Computed values

beta-LaSc3(BO3)4 in R32, temperature: 300 / HSE06 / largest principal value of the lattice thermal conductivity tensor at 300 K (HSE06, phonon BTE) 3.58 W/m·K / average lattice thermal conductivity without isotope scattering at 300 K from the Boltzmann transport equation using HSE06 3.53 W/m·K / relative contribution of four-phonon processes to the scattering of heat-carrying modes at 300 K, from the Boltzmann transport equation with HSE06 24.1 % / phonon mean free path at 50% cumulative lattice thermal conductivity at 300 K (BTE, HSE06) 7.4 nm / κph(300 K) along a from HSE06 Boltzmann transport calculations 3.43 W/m·K / κL along b at 300 K (BTE, HSE06) 3.43 W/m·K [observed: LaSc3(BO3)4 (phase not stated): thermal conductivity = 3.52 W/(m K) (undoped host)]
ZrSnO4 in P2/c, (111) surface / r²SCAN+rVV10 / surface energy γ 1.53 J/m2
2H-CuScO2 in P63/mmc / a thermal average over PBEsol's bands (fitted to HSE06's, with spin-orbit coupling) / hole conductivity effective mass (HSE06 bands) 3.377 mₑ
Rh3Al4 in R-3m / r²SCAN+D4 / modulus of rigidity 76 GPa / Young modulus 199 GPa
Cu6Sn5 in C2/c, (21-1) surface / r²SCAN / surface energy γ 0.89 J/m2
TlScSe2 in R-3m / r²SCAN+rVV10 / mean atomic volume 25.6 A^3/atom
kesterite Ag2ZnSnTe4 / HSE06, with r²SCAN's spin-orbit correction / theoretical photodiode band gap 0.72 eV
Ra5Nb4O15 in P-3m1 / DD-RSH-CAM with spin-orbit coupling / theoretical Eg 5.08 eV
Mg2TiN2 in P-3m1 / r²SCAN+rVV10 / modulus of rigidity 73 GPa / Young modulus 185 GPa
MgCrO4 in Cmcm / r²SCAN+U / crystallographic density Dx 3.22 g/cc / E_compound − E_competing phases -82 meV per atom
LiLa2FeO6 in R-3 / r²SCAN, with HSE06's ε∞ / low-frequency dielectric constant 29.5
SmNi4P2 in P42/mnm / r²SCAN / formation energy -0.83 eV/atom
Pb5Bi2Te8(0001) in P-3m1 / r²SCAN+rVV10 / surface energy γ 0.15 J/m2
AgCd7(111) in Fm-3m / r²SCAN / surface energy γ 0.39 J/m2
ThSb2 in P4/nmm / r²SCAN+rVV10 / mean atomic volume 29.5 A^3/atom [observed: volume = 28.97 Å³/atom (diffraction)]
TaRuSb(210) in F-43m / r²SCAN / surface energy γ 2.19 J/m2